DFT results

With DFT-LDA, we obtain for a N atom occupying a C lattice site (next to 3 Ti and 3 V) in Ti3VAl2C2 [P3m1, #156] (with 25% nitrogen) a mean density of states in a window of roughly ±0.4 eV centred on EF of 0.479 states/eV per atom. With HSE, we obtain for the (11-20) surface of Zn4S3Se [P3m1] (5.7 Å film) an ionization potential (IP) of 6.77 eV. With PBE+D3(BJ), we obtain for TaWS3Se [P3m1, #156] a cell parameter a of 3.256 Å and a lattice parameter c of 12.23 Å. Calculations on a neutral vacant Al site (site 4 of 4) in RhCu3Al8 [C2, #5] (36-atom supercell, referenced to the pure elements) with GGA-PBE yield a formation energy of 1.70 eV. With GGA-PBE, we obtain for Al2AsSb (11-20) [R3m, #160] (6.3 Å thick film) a surface energy per unit area of 0.60 J/m^2. With HSE, we obtain for a Ni atom occupying a Zn lattice site in MgZnO2 [P3m1, #156] (substitution level 1/9) a theoretical occupied-unoccupied gap of 2.152 eV, a net magnetic moment of the simulation cell (spin only) of 2 μ_B and a largest atomic spin magnetic moment of 1.716 μ_B. With MACE-MPA-0 (machine-learned potential), we obtain for V2SbTeS (010) [P2_1/m, #11] (8.3 Å thick film) a surface energy per unit area of 0.55 J/m^2. Calculations on Ag3Sb [Pmmn, #59] (ε_biaxial = +1%, strain plane (010)) with r²SCAN yield a mean density of states in a window of roughly ±0.4 eV centred on EF of 0.218 states/eV per atom. With PBE+U, we obtain for a freestanding sheet of V2CO2 [I-4m2, #119] (3-layer slab) (remark: doubtful) a WF of 5.61 eV. With HSE06@PBE, we obtain for CsBiF6 (11-20) [R-3, #148] (4.0 Å thick film) an ionization potential (IP) of 11.28 eV. Calculations on the (100) surface of Ag2PdSn [Pmmn] (7.0 Å film) with r²SCAN yield a WF of 4.54 eV. Calculations on ThAs [Fm-3m, #225] with GGA-PBEsol yield an atomic volume of 26.3 Å^3/atom. In experiments on ThAs (Fm-3m), the volume is 26.62 Å³/atom (diffraction). With PET-OMat-S (machine-learned potential), we obtain for Se [Pm-3m, #221] a compression modulus of 56 GPa. Experimentally, Se (phase not stated) has a bulk modulus of 9.1 GPa (298 K, isothermal). Calculations on Hg2STe [P3m1, #156] with GGA-PBEsol yield a theoretical occupied-unoccupied gap of 0.000 eV and a theoretical maximum gap around the Fermi energy of 0.206 eV. Calculations on pyrite-type PtSb2 with r2SCAN+rVV10 yield a mean density of states in a window of roughly ±0.4 eV centred on EF of 0.139 states/eV per atom. Calculations on AlGa5As6 [P31m, #157] with GFN1-xTB (tight binding) yield an isotropic shear modulus μ (Hill approximation) of 28.50 GPa, an aggregate Young's modulus Y (VRH) of 72.10 GPa and an enthalpy of mixing ΔH_mix from the P63mc end members GaAs and AlAs of -16.12 meV atom⁻¹.